Calculated properties

rhombohedral CaLa2FeO6 (R-3) was studied in PBE+U, where its magnetic moment equals 0.40 Bohr magnetons per atom.
orthorhombic MnPdPtNi (Pmmm) (at 8 GPa) was studied in LAK, where its magnetic moment equals 1.33 Bohr magnetons per atom.
Within DFT (r2SCAN), Rb6MnFeO5 (Cm) is found to have a magnetic moment of 0.08 Bohr magnetons per atom.
L12 Pd3Fe (Pm-3m) was studied in RPBE, where its magnetic moment equals 1.07 Bohr magnetons per atom. Experiment gives it a saturation moment per atom of 1.06 μB (Cu3Au type, 300 K).
Within DFT-PBEsol, In2VCS (P-6m2) is found to have a magnetic moment of 0.11 Bohr magnetons per atom.
Within optB86b-vdW+U, monoclinic MnHg2Te3 (Cm) (strained +3% in shear between [010] and [001]) is found to have a magnetic moment of 0.00 Bohr magnetons per atom.
Within HSE03, an isolated sheet of nickel(II) oxide (NiO) (biaxially strained in plane by -1.5%) (remark: doubtful: the cells may be in different spin or electronic states, so their differences needn't come from the stated change) is found to have a magnetic moment of 0.00 Bohr magnetons per atom.
MnFe6Co (P4/mmm) (-0.5% biaxial strain in the (001) plane) was studied in DFT-PBEsol, where its magnetic moment equals 2.05 Bohr magnetons per atom.
tetragonal LiLaNi2F8 (I422) was studied in DFT (r2SCAN), where its magnetic moment equals 0.33 Bohr magnetons per atom.
B2 HfCo (Pm-3m) was studied in DFT-PBE (remark: not the ground state; doubtful), where its magnetic moment equals 0.47 Bohr magnetons per atom.
Within DFT-PBEsol, rhombohedral Fe3Au3O8 (R32) is found to have a magnetic moment of 0.57 Bohr magnetons per atom.
Within DFT-PBE, tetragonal Ca2TiVO6 (P4/mmm) (at 6 GPa) (remark: doubtful) is found to have a magnetic moment of 0.05 Bohr magnetons per atom.
Within DFT-PBE, tetragonal GdMn2Ge2 (I4/mmm) is found to have a magnetic moment of 2.21 Bohr magnetons per atom. In the lab, it shows a saturation moment per atom of 0.62 μB (tetragonal ThCr2Si2-type, 5 K, vibrating sample magnetometry).
Within BLYP, NiAs-type chromium monotelluride (+2.4% biaxial strain in (11-20), no Poisson relaxation) is found to have a magnetic moment of 1.78 Bohr magnetons per atom. When unstrained CrTe (P63/mmc) is measured, the saturation moment per atom is 1.25 μB.
Within TPSS, cubic La2TiCoO6 (Fm-3m) (at 16 GPa) is found to have a magnetic moment of 0.10 Bohr magnetons per atom.
MnFeCo3Ni3 (R-3m) was studied in DFT-PBE, where its magnetic moment equals 1.42 Bohr magnetons per atom.